F8 Sn2 Zr1 [C2/m, No. 12]
functional: HSE06
calculated bandgap energy: 5.0 eV

KAlO3 [P4mm]
functional: SevenNet-0 (machine-learned potential)
remark: without LO-TO splitting
highest phonon wavenumber at q = 0 (without LO–TO splitting): 661 cm-1

NiGe2 [I4/mcm]
functional: MS1
calculated bandgap energy: 0.0 eV

Hf3 Mg3 Ni1 Pd5 [Cmm2, No. 35]
functional: SevenNet-l3i5 (machine-learned potential)
vt (polycrystal): 1.502 km s⁻¹
Debye temperature (elastic): 193.4 K

Cd2 Mn2 Se1 Te3 [P3m1, No. 156], lattice parameters set to Cd2Zn2SeTe3 values
functional: HSE06
magnetic moment: 1.2 μ_B/atom

FrBrCl [C2/m]
functional: MS2
me*: 1.32 m_e

ordered AlP0.6As0.4 [Cm, No. 8], P = 2 GPa
functional: HSE06
calculated minimum direct energy gap: 2.504 eV

ordered Mg0.4Cd0.6S [R-3m, No. 166]
functional: r²SCAN
volume: 19 Å3/atom

MgNbI4 [R-3m]
functional: r²SCAN+D3(BJ)
remark: doubtful: a missing or small moment may come from starting with too little spin, or none
density of states within about 0.2 eV of the Fermi energy: 0.453 states/eV per atom

Ag1 Mo3 [Cmmm, No. 65]
functional: PBEsol
volume: 16 Å3/atom

ordered In0.2Al0.8Sb [I-4, No. 82], lattice parameters set to GaAl4Sb5 values
functional: PBEsol
lowest q = 0 optical phonon frequency ν_opt (minus sign if imaginary): 60.91 cm-1
mean clamped-ion dielectric constant: 12.33
orientationally averaged refractive index in the long-wavelength limit: 3.511

Ta2Mo2S7Se [P3m1]
functional: HSE06+D3(BJ)
calculated bandgap energy: 0.0 eV

1T-palladium diselenide [P-3m1, No. 164]
functional: revTPSS
density of states within about 0.2 eV of the Fermi energy: 0.398 states/eV per atom
⟨vF⟩: 5.446 10⁵ m/s

Mo2 W1 [P-1, No. 2], -3% equibiaxial strain in (010)
functional: PET-MAD-S 1.6 (machine-learned potential)
remark: without LO-TO splitting
highest phonon wavenumber at q = 0 (without LO–TO splitting): 241 cm-1

CrB-type niobium monoboride
functional: SCAN+rVV10
calculated bandgap energy: 0.0 eV
experiment: band gap = 0 eV (a metal, no gap)

B2 Ge1 Mg1 O6 [R-3, No. 148]
functional: PET-OMAD-S (machine-learned potential)
GH: 102.1 GPa
modulus of elasticity (Hill average): 251.9 GPa
elastic stiffness constant C11: 385.8 GPa
elastic stiffness constant C12: 112.6 GPa
elastic stiffness constant C13: 63.00 GPa
elastic stiffness constant C33: 227.8 GPa

Ga2AlBP4 [P3m1]
functional: PBEsol
E_form: -0.3 eV/atom

L10 MnPd
functional: PBEsol
remark: not the ground state; doubtful
⟨vF⟩: 5.444 10⁵ m/s

MgAg2SnS4 [P-42m]
functional: PBEsol
volume: 23 Å3/atom

CaZn2SeO6 [R3]
functional: LDA
remark: doubtful: it includes the strain energy of another functional's geometry
E_form: -1.7 eV/atom

Bi2 Ca4 O1 [I4/mmm, No. 139]
functional: HSE06
calculated bandgap energy: 1.5 eV

Rh2In3 [P-3m1]
functional: r²SCAN
density of states within about 0.2 eV of the Fermi energy: 0.616 states/eV per atom
orientationally averaged unscreened plasma frequency: 5.583 eV
bare in-plane plasma frequency ωp,ab: 5.803 eV
Drude ħω_p (c-axis component): 5.113 eV
direction-averaged ρλ: 10.11 10⁻¹⁶ Ω m²
ρ0λ within the basal plane: 9.265 10⁻¹⁶ Ω m²

M-type LuTaO4 [C2/c], -2.4% biaxial strain in the (001) plane, other dimensions held
functional: r²SCAN50+SOC
calculated bandgap energy: 9.1 eV

Mg1 Rh4 Ti1 Zn2 [P4/mmm, No. 123]
functional: PET-OMat-S (machine-learned potential)
remark: without LO-TO splitting
highest phonon wavenumber at q = 0 (without LO–TO splitting): 310 cm-1